AgSbBr4 (C2/c) / G0W0 with spin-orbit coupling / calculated energy gap: 3.11 eV
PtTiO4 (I41md) / HSE06 / calculated energy gap: 2.33 eV
Cd16Mg7Se32VZn8 (P1) / HSE06 / calculated energy gap: 1.20 eV
Ge15RuSe8Te8 (P1) / r2SCAN / calculated energy gap: 0.46 eV
zinc beryllium sulfide (Zn3BeS4) (I-42m) / HSE06 / calculated energy gap: 4.00 eV
Mn3WO6 (R3) / r2SCAN / calculated energy gap: 1.52 eV
Ni47Cu16In intermetallic (I4/mmm) / r2SCAN / calculated energy gap: 0.00 eV
Ag2HgSe2 (C2/m) / HSE06 / calculated energy gap: 1.20 eV
KPbF5 (C2/c) / HSE06 / calculated energy gap: 5.03 eV
Cu6GeS42Si5Y18 (R3) / r2SCANh / calculated energy gap: 2.71 eV
KCuIn2Se4 (Cmcm) / HSE06 / calculated energy gap: 0.00 eV
Ge2O6Zr (P-31m) / HSE06 / calculated energy gap: 5.37 eV
GeInTe3 (R-3) / HSE06 / calculated energy gap: 1.15 eV
barium scandium nitride (Ba3ScN3) (P63/m) / HSE06 / calculated energy gap: 0.96 eV
CsBe4(BO3)3 (Pnma) / HSE06 / calculated energy gap: 7.23 eV
cesium molybdenum nitride (CsMoN2) (Pbcm) / HSE06 / calculated energy gap: 0.00 eV
silver copper tantalum telluride (Ag2CuTaTe4) (P-42m) / DD-r2SCANH with spin-orbit coupling / calculated energy gap: 1.97 eV
magnesium cadmium sulfide (MgCd3S4) (P-43m) / G0W0 with spin-orbit coupling / calculated energy gap: 3.10 eV
lithium nickel oxide (LiNi3O4) (Pm-3m) / r2SCAN+U / calculated energy gap: 0.00 eV
B3La2Li3O9 (P21/c) / HSE06 / calculated energy gap: 6.70 eV
Ag2GaBS4 (I-4) / HSE06 / calculated energy gap: 2.82 eV
calcium indium phosphide (CaIn2P2) (P63/mmc) / HSE06 / calculated energy gap: 1.15 eV
petedunnite (CaO6Si2Zn) / HSEsol / calculated energy gap: 6.19 eV
iron aluminum boride (FeAl2B2) (P4/mbm) / r2SCAN / calculated energy gap: 0.00 eV
pyrite-type zinc dioxide / HSE06 / calculated energy gap: 4.52 eV [observed: ZnO2 (Pa-3): band gap 4.6 eV (nanostructure, optical absorption)]
magnesium mercury vanadium sulfide (Mg4Hg11VS16) (Fmm2) / r2SCAN+rVV10 / calculated energy gap: 0.00 eV
barium lead iodide (BaPbI4) (C2/m) / r2SCAN+rVV10 / calculated energy gap: 2.96 eV
silicon(IV) sulfide (P21/c) / rev-vdW-DF2 / calculated energy gap: 2.89 eV
magnesium zinc oxide (Mg2ZnO3) (Immm) / HSE06 / calculated energy gap: 4.81 eV
Ce3GeO8 (I-42m) / r2SCAN / calculated energy gap: 2.03 eV
MnVOF5·4H2O (P1) / HSE06+D3 / calculated energy gap: 2.71 eV
barium zinc tin sulfide (BaZnSnS4) (Fdd2) / HSE06 / calculated energy gap: 3.40 eV [observed: band gap 3.25 eV (orthorhombic)]